Computed values

At the HSEsol level, TiZnAgCsS₄ (P2, No. 3) shows a calculated lowest direct bandgap of 2.92 eV, a calculated SOC-corrected band gap of 2.92 eV, a theoretical density of 3.39 g cm⁻³ and an energy above the lowest-energy combination of other phases of 42 meV atom⁻¹.
Measurements on HgIn2Se4 (I-4) find a band gap of 1.58 eV (experimental column of Table 2). At the HSE level, HgIn2Se4 (P-42m) shows a calculated lowest direct bandgap of 1.51 eV.
According to HSE, MgGa2SiP4 (I-42m) has a calculated lowest direct bandgap of 2.20 eV, a theoretical density of 3.18 g cm⁻³ and an energy above the lowest-energy combination of other phases of 17 meV atom⁻¹.
According to HSE, TiP2O7 (P21/c) has a calculated lowest direct bandgap of 4.78 eV.
When ZnGeN2 (Pna21) is measured, the band gap is 3.4 eV (direct). According to r²SCAN, zinc germanium nitride (I4̄2d, No. 122) has a calculated lowest direct bandgap of 2.04 eV.
According to HSE, Ca2B2O5 (P21/c) has a calculated lowest direct bandgap of 6.39 eV.
According to HSE, Si₃P₄ (C2/m, No. 12) has a calculated lowest direct bandgap of 1.36 eV.
At the HSE level, Zr₃GaSc₃O₁₂ (R3, No. 146) shows a calculated lowest direct bandgap of 5.31 eV and a calculated SOC-corrected band gap of 5.28 eV.
At the r2SCAN+rVV10 level, ordered Ta₀.₅Nb₀.₅OI₂ (P1, No. 1) shows a calculated lowest direct bandgap of 1.10 eV.
In the lab, BiTeBr (P3m1) shows a smallest direct gap of 0.5 eV (295 K, absorption edge). According to r2SCAN+rVV10, bismuth telluride bromide (P3m1, No. 156) has a calculated lowest direct bandgap of 1.44 eV.
According to HSE, PdHfGe (F4̄3m, No. 216) has a calculated lowest direct bandgap of 2.02 eV.
At the HSE level, Ga₃Na₂N₃H₂ (R3m, No. 160) shows a calculated lowest direct bandgap of 2.61 eV, a theoretical density of 4.18 g cm⁻³ and an energy above the lowest-energy combination of other phases of 45 meV atom⁻¹.